DFT results

Ti4FeRh (P4/mmm, No. 123); HSE; computed E_gap: 0.00 eV
beta-InSe (P6_3/mmc, No. 194), [11-20], [1-100] shear strain component = +1.12%; r2SCAN+D3(BJ); computed E_gap: 0.86 eV; vs experimental value: InSe (P63/mmc): band gap 1.34 eV (as the energy of the lowest free exciton, at 17 K, by optical absorption, on a single crystal)
Ag2AlBiO4 (P2/m); HSE; computed E_gap: 2.07 eV
VSn3Se8 (P-3m1, No. 164), (0001) in-plane biaxial strain of -2.25%, no out-of-plane cell relaxation; DFT-LDA; computed E_gap: 0.00 eV
Ag2AsOF5 (Imm2, No. 44), -1% equibiaxial strain in (001); r²SCAN; computed E_gap: 1.77 eV
Hg3Zn3Se4Te2 (P3m1, No. 156), +1% equibiaxial strain in (0001); DFT-LDA; computed E_gap: 0.00 eV
C4H12Si (Pnma, No. 62), at 4 GPa; HSE06+D3; computed E_gap: 7.94 eV
Pr2O3 (P-3m1, No. 164), -1.2% equibiaxial strain in (11-20); GGA-PBEsol; computed E_gap: 0.00 eV; vs experimental value: Pr2O3 (P-3m1): optical gap 3.9 eV (at an unstated temperature, on a single crystal)
NbWCo8 (P4/m, No. 83); PBEsol+DMFT; computed E_gap: 0.00 eV
Mn8Ge (I4/mmm, No. 139), (001) in-plane biaxial strain of +1.6%, no out-of-plane cell relaxation; HSEsol; computed E_gap: 0.00 eV
Sr2NiO3F (P4/nmm); PBEsol+DMFT; computed E_gap: 0.00 eV
C12H32N2Se9 (C2, No. 5); HSE03; computed E_gap: 2.31 eV
HfTi7B4N4 (Cm), on the lattice of HfSn7B4N4; GGA-PBEsol; computed E_gap: 0.00 eV
Mo2Cr2C3 (C2/m), -1.5% uniaxial strain along [010]; r²SCAN; computed E_gap: 0.00 eV
FeCo4Ga3 (R-3m, No. 166); MS-B86bl; computed E_gap: 0.00 eV
HfMn2Ni9 (P4/mmm, No. 123); r²SCAN; computed E_gap: 0.00 eV